We ran PBE0 on SnZnSSe (space group P-6m2) and found that its calculated band gap is 2.05 eV.
We ran LAK on Sc3InN4 (space group Pm-3m) and found that its bulk modulus is 202 GPa.
We ran PBE+D3(BJ) on BiSbTe2 (space group P3m1) (+1.2% [1-100] uniaxial strain) and found that its energy relative to the unstrained cell is 0.613 meV/atom and its uniaxial stress, positive in tension is 0.507 GPa.
When In2Ga3Al3N8 (space group Pm) (ε_biax = +1% in the (100) plane) is calculated with PBEsol, the longest distance from In to its first shell of neighbours is 2.163 Å and the strain normal to the (100) plane is -0.839 %.
We ran SCAN on NaNbN2 (space group R-3m) (ε_biax = +1% in the (0001) plane) and found that its volume is 12.2 Å³ per atom.
We ran GFN1-xTB (tight binding) on In6GaAlN8 (space group Pm) and found that its shear modulus (Hill average) is 31.12 GPa and its Young's modulus (Hill average) is 82.76 GPa.
We ran HSE06@PBE on Ag5Cl3I2 (space group Immm) (+1% biaxial strain in the (001) plane) and found that its calculated smallest direct gap is 1.871 eV.
When MgTiAgTl (space group F-43m) (cell parameters taken from MgHfAgTl) is calculated with PBEsol, the density of states at the Fermi level is 0.816 states/eV per atom, the mean Fermi velocity is 2.213 10⁵ m/s, the spin polarisation near the Fermi level is 56.08 % and the largest spin moment on one atom is 0.357 μB.
We ran rev-vdW-DF2 on TaTi2ReS8 (space group P2/m) and found that its formation energy is -1.12 eV per atom.
When Ta3Co3GeSi2 (space group P-6) is calculated with LDA, the density is 12.05 g/cm³, the mean distance to the nearest neighbour is 2.408 Å, the lattice constant a is 6.115 Å, the lattice constant c is 3.609 Å and the mean distance from the Ta site to its 15 nearest neighbours is 2.835 Å.
When Au7Cu (space group C2/m) (+3% biaxial strain in (100), no Poisson relaxation) is calculated with LDA (remark: doubtful: the k-mesh, or the interpolation on it, may be too coarse), the density of states within about 0.2 eV of the Fermi level is 0.260 states/eV per atom.
We ran rev-vdW-DF2 on PbGePBr (space group Pmn2_1) and found that its lattice constant a is 3.870 Å, its lattice constant b is 11.46 Å, its lattice constant c is 4.619 Å, its density is 6.335 g/cm³, its mean distance to the nearest neighbour is 2.655 Å and its shortest distance from P to its first shell of neighbours is 2.390 Å.
We ran PBE+U on RbCoGaF6 (space group Imma) and found that its volume is 15.7 Å³ per atom.
We ran PET-MAD-S 1.6 (machine-learned potential) on HfPtSi2 (space group Pmmm) (remark: doubtful) and found that its lowest optical phonon at the zone centre (negative if imaginary) is 49.17 cm⁻¹.
When Sr2TiSnO6 (space group P4/m) (cell parameters taken from Sr2HfSnO6) is calculated with PBEsol, the mean distance to the nearest neighbour is 2.148 Å and the mean distance from the Ti site to its 6 nearest neighbours is 2.007 Å.
We ran LDA on RuCuAl4 (space group Cmmm) and found that its volume is 13.6 Å³ per atom.
We ran PBE on ZrRuN2 (space group R-3m) (ε_biax = -2% in the (0001) plane) and found that its volume is 10.4 Å³ per atom.
We ran PBE on Hf2ZrNbO8 (space group Pmm2) (+2.4% biaxial strain in (010), no Poisson relaxation) (remark: doubtful) and found that its density of states within about 0.4 eV of the Fermi level is 0.260 states/eV per atom.
We ran PBEsol on a two-dimensional structure of P (+1.6% uniaxial strain along the shortest lattice vector) and found that its lattice constant a is 3.342 Å, its lattice constant b is 4.354 Å, its mean distance to the nearest neighbour is 2.232 Å, its height between the outermost atoms is 2.127 Å, its shortest distance from P to its first shell of neighbours is 2.232 Å and its longest distance from P to its first shell of neighbours is 2.238 Å.
When TaRuAlCo (space group Pmmm) is calculated with PBEsol, the formation energy is -0.45 eV per atom.
When CaSrTi2O6 (space group P4/mmm) is calculated with PBE, the lowest optical phonon at the zone centre (negative if imaginary) is -139.0 cm⁻¹, the mean electronic relative permittivity is 6.321, the long-wavelength refractive index (mean over directions) is 2.514 and the birefringence (extraordinary less ordinary index) is 0.000.
When TiNbMo4 (space group P2/m) (at 1.5 GPa) is calculated with PBE, the density of states within about 0.2 eV of the Fermi level is 0.768 states/eV per atom.
When a two-dimensional structure of BiSbSTe2 is calculated with TPSS, the electron affinity is 4.44 eV.
We ran r2SCAN on rock-salt SiC (space group Fm-3m) (remark: doubtful: it includes the strain energy of another functional's geometry) and found that its formation energy is 0.47 eV per atom. Measurements on SiC (cubic, beta, F-43m) find a formation enthalpy of -65.3 kJ/mol (298.15 K).
We ran r2SCAN on Ca2WTeO8 (space group I-4) (-3% biaxial strain in the (100) plane, other dimensions held) and found that its mean distance to the nearest neighbour is 1.904 Å, its shortest distance from O to its first shell of neighbours is 1.796 Å and its longest distance from O to its first shell of neighbours is 1.824 Å.
When corundum-type In2O3 (ε_biax = +1.5% in the (0001) plane) is calculated with PBEsol, the strain normal to the (0001) plane is -1.587 %.
We ran PBEsol on Cs2TiF6 (space group P-3m1) and found that its volume is 18.2 Å³ per atom. Experimentally, it has a volume of 18.59 Å³/atom (295 K, diffraction).
When Co5Pd (space group Amm2) is calculated with MEAM (force field), the bulk modulus is 237 GPa.
When FeSi-type RuSi is calculated with RPBE, the calculated band gap is 0.22 eV. In experiments on it, the band gap is 0.31 eV (activated resistivity).
We ran r2SCAN on InNbO4 (space group Cmmm) (cell parameters taken from BiNbO4) and found that its mean electron effective mass is 0.48 electron masses.
We ran PET-OMAD-S (machine-learned potential) on MgAg2SnS4 (space group I-4) and found that its lowest optical phonon at the zone centre (negative if imaginary) is 38.03 cm⁻¹.
We ran MACE-MPA-0 (machine-learned potential) on KAlHf2O6 (space group Amm2) and found that its shear modulus (Hill average) is 25.13 GPa, its Young's modulus (Hill average) is 66.04 GPa, its Poisson's ratio (Hill average) is 0.314, its longitudinal speed of sound in a polycrystal is 4.446 km/s, its transverse speed of sound in a polycrystal is 2.316 km/s and its elastic Debye temperature is 292.2 K.